Simulation summary

CH4N2Se (No. 113) / HSE12s / electron effective mass m*: 1.66 m_e
HfSiO4 (Cmmm), -1.2% biaxial strain in the (010) plane / r²SCAN / electron effective mass m*: 0.59 m_e
Ne (No. 225) / MN15-L / electron effective mass m*: 0.77 m_e [measured: Ne (solid, Fm-3m): electron mass = 0.5 m_e (from Wannier series of methyl iodide impurity, impurity absorption spectra)]
C4H8N2O2Se (No. 2), uniaxial strain ∥ [010]: +1.5% / LDA (remark: doubtful) / electron effective mass m*: 3.52 m_e
C4H4TlI3N2 (No. 2), under 4 GPa pressure / HSE06+D3(BJ) (remark: doubtful) / electron effective mass m*: 0.76 m_e
LiTaO2 (No. 194) / GGA-PBEsol / electron effective mass m*: 1.39 m_e
MgSiO3 post-perovskite (No. 63), uniaxial strain ∥ [100]: +1.2% / GGA-PBEsol / electron effective mass m*: 0.38 m_e
C6H12N4O8Ge (P-1) / MS1 (remark: doubtful) / electron effective mass m*: 9.14 m_e
Bi2ScS4I (C2/m) / r²SCAN / electron effective mass m*: 0.45 m_e
OCl2 (No. 141), under 1 GPa pressure / rev-vdW-DF2 / electron effective mass m*: 0.59 m_e
ScB4As5 (No. 82) / GFN1-xTB (tight binding) (remark: doubtful) / electron effective mass m*: 5.68 m_e
Li12As2BiP (No. 44), uniaxial strain ∥ [010]: -1.2% / GGA-PBEsol / electron effective mass m*: 0.28 m_e
wurtzite CdTe (No. 186), shear strain of +3.6% between the [11-20] and [1-100] directions / HSE / electron effective mass m*: 0.10 m_e [measured: unstrained CdTe (F-43m): electron mass = 0.096 m_e]
ordered Sn0.5Si2.5N4 (No. 216) / GGA-PBEsol / electron effective mass m*: 0.47 m_e
SnBi4S7 (No. 8), uniaxial strain ∥ [100]: -1.5% / GGA-PBEsol (remark: doubtful: the gap is so narrow that the bands may be inverted) / electron effective mass m*: 0.19 m_e
SrLa2ZrO6 (R-3) / LAK / electron effective mass m*: 0.62 m_e
vacancy-ordered double perovskite K2SnI6 (No. 225) / SCAN (remark: doubtful: the gap is so narrow that the bands may be inverted) / electron effective mass m*: 0.21 m_e
ordered Cd0.8Zn0.2S (No. 160), +0.8% biaxial strain parallel to (0001) / r²SCAN / electron effective mass m*: 0.16 m_e
GeC (No. 160) / LAK / electron effective mass m*: 0.45 m_e
2H-Si, shear strain of +2.25% between the [11-20] and [0001] directions / LDA (remark: doubtful: the gap is so narrow that the bands may be inverted) / electron effective mass m*: 0.27 m_e [measured: unstrained Si (phase not stated): electron mass = 0.19 m_e (lowest value of the anisotropic mass)]
SbI3Cl8 (No. 2) / LDA / electron effective mass m*: 1.42 m_e
Ag2CdHfSSe3 (No. 38) / GGA-PBEsol (remark: doubtful) / electron effective mass m*: 0.62 m_e
Cd5Zn2STe6 (No. 8) / GGA-PBEsol / electron effective mass m*: 0.06 m_e
InAl5As3P3 (No. 156), uniaxial strain ∥ [11-20]: -0.75% / HSE (remark: doubtful) / electron effective mass m*: 0.32 m_e